Compound; Space group; System; Theory; Remark; Result; measured
Ge2BiSbS5; R3m; neutral Li interstitial, 36-atom cell, from the pure elements; LAK; doubtful: it includes the strain energy of another functional's geometry; E_form -1.33 eV; -
MgO; Fm-3m; (001) surface, 4.2 Å film; r²SCAN; -; calculated band gap 3.94 eV; bulk MgO (rock-salt, Fm-3m): band gap 7.8 eV (approximate)
Bi3SbSe3Te3; No. 6; sheet, 1 layer; PBE+D3; doubtful; E_vac − E_CBM 4.79 eV; -
K2CdSiSe4 (100) surface; No. 82; 11.3 Å film; GGA-PBE; -; calculated minimum direct energy gap 1.735 eV; -
rock-salt yttrium monosulfide; -; neutral N_i, 32-atom cell, Y-rich; DFT-LDA; doubtful: it includes the strain energy of another functional's geometry; E_form -1.14 eV; -
BaSr; No. 221; Eu_Ba, 1 in 16; GGA-PBE; -; "length of lattice vector a 4.884 angstrom; avg. dopant–NN distance (8 neighbors) 4.146 angstrom; relative variation of the volume per atom -1.183 %"; -
Y2ScInN4; No. 160; neutral Y_i, 32-atom cell; GGA-PBEsol; -; maximum host-atom displacement Δr_max 1.949 angstrom; -
hexagonal chromium disilicide (0001) surface; -; 8.5 Å film; SevenNet-0 (machine-learned potential); -; surface energy 1.51 J m-2; -
BVS4; No. 82; Mo_V, 1 in 5; GGA-PBE; doubtful: the moment doesn't fit the electron count, so bands are partly filled on this k-mesh; "net spin magnetic moment per cell 0.556 Bohr magnetons; largest on-site spin moment 0.329 Bohr magnetons"; -
HfZrO4; Cmmm; (010) surface, 13.8 Å film; MACE-MPA-0 (machine-learned potential); -; surface energy 0.77 J m-2; -
Pb8TeSSe6; No. 10; -; rev-vdW-DF2; doubtful: it includes the strain energy of another functional's geometry; E_mix (ref. Pb4SSe3 and Pb4TeSe3, both R-3m) 7.930 meV/atom; -
Ga2NAs; No. 156; -; GGA-PBE; -; cell volume per atom 17.4 Å^3/atom; -
α-GeTe; R3m; (11-20) surface, 12.5 Å film; RPBE; doubtful: it includes the strain energy of another functional's geometry; surface energy 0.06 J m-2; -
HfTiV2O8; C222; -; GGA-PBEsol; doubtful: the cell and its end members may not have kept one structure; E_mix (ref. TiVO4 and HfVO4, both I-4m2) 0.066 meV/atom; -
RhCo; P-6m2; -; GGA-PBEsol; -; net magnetization 1.25 Bohr magnetons per atom; -
thortveitite-type yttrium disilicate; -; Sb_Si, 1 in 6; GGA-PBE; -; "net spin magnetic moment per cell 0.999 Bohr magnetons; largest on-site spin moment 0.212 Bohr magnetons"; -
Mg3NF3; Pm-3m; neutral F vacancy, 28-atom cell; PBE+D3(BJ); -; "net spin magnetic moment per cell 1 Bohr magnetons; largest on-site spin moment 0.288 Bohr magnetons"; -
InGaSe2; No. 186; sheet, 3 layers; PBE+D3(BJ); doubtful; E_vac − E_CBM 4.91 eV; -
Ga4N3As; No. 8; -; GGA-PBEsol; -; formation energy from the elements -0.25 eV per atom; -
fluorite-type SrCl2; Fm-3m; (110) surface, 22.0 Å film; r²SCAN; -; calculated minimum direct energy gap 5.360 eV; bulk SrCl2 (Fm-3m): band gap 7.5 eV
beta-tin; -; Pb_Sn, 6.25% Pb; PW91; -; electronic DOS in a window of about ±0.4 eV centered on the Fermi energy 0.533 states/eV per atom; -
c-boron phosphide (110) surface; -; 9.6 Å film; HSE; -; calculated minimum direct energy gap 2.378 eV; BP (F-43m): smallest direct gap 4.25 eV (film, photo- and electroreflectance)
Pb2Sn2Se3S; No. 139; -; DFT-LDA; -; elastic-constant Debye temperature TD 237.0 K; -
In2Al5GaAs8; No. 44; -; PET-OMat-S (machine-learned potential); -; B0 61 GPa; -
CuPt-ordered InGaP2 (11-20) surface; No. 160; 4.1 Å film; GGA-PBEsol; -; ionization potential 5.52 eV; -
NaBaSrO6Cl; F-43m; -; GGA-PBEsol; -; length of lattice vector a 7.894 angstrom; -
CuSn4; No. 68; -; PET-OMat-S (machine-learned potential); -; cell volume per atom 25.0 Å^3/atom; -
Ta2NbC3 (001) surface; No. 139; 6.7 Å film; GGA-PBE; -; "average nearest-neighbor distance 2.168 angstrom; distance between the top and bottom atomic planes of the slab 4.670 angstrom; minimum atomic pair distance r_min 2.089 angstrom"; -
SiC; R3m; (11-20) surface, 4.6 Å film; GGA-PBEsol; -; calculated band gap 0.00 eV; bulk SiC (4H, P63mc): band gap 3.26 eV (below 5 K)
Ti4NbN5; No. 12; S_N (next to 2 Nb and 4 Ti), 1 in 15; GGA-PBEsol; -; ΔE_sub 2.90 eV; -
NaAlGe; No. 129; Cu_Ge, 1 in 8; DFT-LDA; -; electronic DOS in a window of about ±0.4 eV centered on the Fermi energy 0.236 states/eV per atom; -
Hf2Zr2Se5S3; -; sheet; HSE06@PBE; -; calculated band gap 1.41 eV; -